Within PBE, rhombohedral MgSiN2(11-20) (R3m, rhombohedral) (4.6 Å thick) is found to have an ionization energy of 5.03 eV.
orthorhombic GaLi2 (Cmcm, orthorhombic) was studied in PET-OMAD-S (machine-learned potential), where its volume per atom equals 15.0 Å³ per atom. In the lab, it shows a volume of 15.83 Å³/atom (diffraction).
A neutral vacant N site in orthorhombic AlGa3N2As2 (Cmm2, orthorhombic) (vs. pure elements, 32 atoms/cell) was studied in PBEsol, where its defect formation enthalpy ΔH_f equals 1.59 eV.
Within PET-OMat-S+D3(BJ) (machine-learned potential), a neutral vacant Se site (site 2 of 3) in trigonal MoWSSe3 (P3m1, trigonal) (vs. pure elements, 24 atoms/cell) is found to have a defect formation enthalpy ΔH_f of 3.31 eV.
Neutral interstitial F in rhombohedral ZnGaInO4 (R3m, rhombohedral) (vs. pure elements, 28 atoms/cell) was studied in SevenNet-l3i5 (machine-learned potential), where its defect formation enthalpy ΔH_f equals -0.12 eV.
Within PBE, an As substitutional on Si (site 3 of 4) in monoclinic Ti2ZrHfSi4 (Pm, monoclinic) (12.5% As substitution) is found to have a unit cell dimension a of 5.167 Å, a unit-cell edge length b of 3.749 Å, a c-axis length of 6.775 Å, an average distance from the impurity site to the 9 nearest atoms of 2.690 Å and a change in average atomic volume of 0.851 %.
Within PBEsol, cubic CdZr3(111) (Pm-3m, cubic) (5.1 Å thick) is found to have an average nearest-neighbor distance of 2.981 Å, a z_max − z_min of the slab's atomic positions of 2.593 Å and a minimum interatomic distance of 2.960 Å.
monoclinic Co6Ru(100) (C2/m, monoclinic) (7.8 Å thick) was studied in SevenNet-0 (machine-learned potential), where its surface formation energy equals 2.50 J/m2.
Within vdW-DF-cx, monoclinic ordered In0.75Ga0.25As(010) (Cm, monoclinic) (10.6 Å thick) is found to have an electron affinity of 4.00 eV.
Within LDA, neutral interstitial H in trigonal GaIn2As3 (P3m1, trigonal) (vs. pure elements, 24 atoms/cell) (remark: doubtful: it includes the strain energy of another functional's geometry) is found to have a defect formation enthalpy ΔH_f of 0.78 eV.
cubic MgO (Fm-3m, cubic) was studied in PBE, where its volume per atom equals 9.8 Å³ per atom. In experiments on it, the volume is 9.34 Å³/atom (diffraction).
A nanosheet of alpha-MgCl2 (layer count 1) was studied in HSE06@PBE, where its ionization energy equals 9.20 eV.
Cl substituting for Se in Mg4TeSe3 (P-43m) (1 in 12) was studied in PBEsol, where its substitutional energy equals 0.87 eV.
Within HSE06, monoclinic ordered AlP0.75As0.25 (Cm, monoclinic) is found to have a computed lowest direct bandgap of 2.431 eV.
A vanadium substitutional on Nb (site 5 of 7) in orthorhombic ordered Ta0.125Nb0.875N (Pmm2, orthorhombic) (14.3% V substitution) was studied in PBEsol, where its unit cell dimension a equals 2.937 Å, its unit-cell edge length b equals 5.465 Å, its c-axis length equals 10.15 Å, its average distance from the impurity site to the 6 nearest atoms equals 2.138 Å and its change in average atomic volume equals -2.259 %.
orthorhombic ordered In0.75Al0.25P (Amm2, orthorhombic) was studied in PBE, where its mass density equals 4.125 g cm⁻³, its average nearest-neighbor distance equals 2.480 Å, its unit cell dimension a equals 4.130 Å, its unit-cell edge length b equals 8.263 Å, its c-axis length equals 11.69 Å and its average distance between In and its 4 nearest neighbours equals 2.563 Å.